Simulation summary

In the lab, BAs (F-43m) shows a smallest direct gap of 4.12 eV (zinc blende, 300 K, spectroscopic ellipsometry). We ran GFN1-xTB (tight binding) on zinc-blende boron monoarsenide and found that its computed smallest direct gap is 3.499 eV.
We ran HSE06 on NaCuSe in P4/nmm (+2% uniaxial strain along [110], other dimensions held) and found that its computed smallest direct gap is 1.205 eV.
Measurements on unstrained WSe2 (P63/mmc) find a smallest direct gap of 1.62 eV (spectroscopic ellipsometry). When 2H-WSe2 in P63/mmc (+1.6% biaxial strain in the (0001) plane) is calculated with r2SCAN, the computed smallest direct gap is 1.489 eV.
We ran r2SCAN on Zn3CdTe4 in No. 6 and found that its computed smallest direct gap is 1.631 eV.
When Hf5S3Se7 in No. 156 is calculated with r2SCAN+rVV10, the computed smallest direct gap is 1.508 eV.
When Ge7Si in P3m1 is calculated with B3PW91, the computed smallest direct gap is 0.965 eV.
We ran HSE06 on AlSc3N4 in No. 6 (under biaxial strain of -3% in the (010) plane, other dimensions fixed) and found that its computed smallest direct gap is 2.658 eV.
When unstrained SiC (cubic, F-43m) is measured, the smallest direct gap is 6.0 eV (300 K). When 4H-carborundum ((0001) in-plane biaxial strain of +0.75%) is calculated with LDA, the computed smallest direct gap is 3.327 eV.
As measured, unstrained Hf2SSe3 (alloy, P-3m1) has a band gap of 1.35 eV (300 K, optical absorption edge). We ran rVV10 on Hf2SSe3 in No. 156 ((0001) in-plane biaxial strain of -1%) (remark: doubtful: the result may owe much to the strain of another method's geometry) and found that its computed smallest direct gap is 1.192 eV.
Experimentally, unstrained InP (F-43m) has a band gap of 1.34 eV (298 K). We ran GW (G0W0@PBE) on zinc-blende InP in F-43m (+2.4% uniaxial strain along [001], other dimensions held) and found that its computed smallest direct gap is 0.968 eV.
When AlB3N4 in No. 25 (under 2 GPa) is calculated with HSE06@PBE, the computed smallest direct gap is 4.032 eV.
When W2TeO9 in No. 65 (-1.2% uniaxial deformation along [001]) is calculated with HSE06@PBE, the computed smallest direct gap is 3.110 eV.
When HgK2O2 in No. 139 (ε = +1% along [110], all other strain components zero) is calculated with HSE06@PBE, the computed smallest direct gap is 3.777 eV.
We ran PBE0@PBE on Sn2GeSeTe2 in No. 156 (+1.5% [1-100]/[0001] shear strain) and found that its computed smallest direct gap is 1.004 eV.
When KNaGeF6 in No. 216 is calculated with HSE06@PBE, the computed smallest direct gap is 8.365 eV.
Experimentally, Sb2WO6 (P-1) has a band gap of 2.38 eV (nanostructure, UV-vis absorption edge of a suspension). When Sb2WO6 in No. 41 is calculated with HSE06@PBE, the computed smallest direct gap is 2.346 eV.
When Ba2ZrTiO6 in P4mm is calculated with GLLB-SC, the computed smallest direct gap is 4.921 eV.
When Y2Sc2GaN5 in R3m is calculated with r2SCAN, the computed smallest direct gap is 1.528 eV.
We ran PBE0@PBE on Na4TeO5 in No. 2 ((100) in-plane biaxial strain of -2.4%) and found that its computed smallest direct gap is 4.626 eV.
When Ga2InScO6 in No. 156 (under 4 GPa) is calculated with HSEsol, the computed smallest direct gap is 3.723 eV.
When unstrained Ca2ZnN2 (crystalline Ca2ZnN2, I4/mmm) is measured, the smallest direct gap is 1.9 eV (powder). When Ca2ZnN2 in I4/mmm (on the lattice of Sr2ZnN2) is calculated with PBEsol, the computed smallest direct gap is 0.919 eV.
We ran HSE06 on a sheet of ZrSnSe4 (+1.5% biaxial strain in its plane) and found that its computed smallest direct gap is 0.931 eV.
We ran HSE06+D3(BJ) on ZnCdSeTe in No. 156 and found that its computed smallest direct gap is 1.555 eV.
When Rb2TeCl3I3 in No. 160 is calculated with PBE0@PBE, the computed smallest direct gap is 3.474 eV.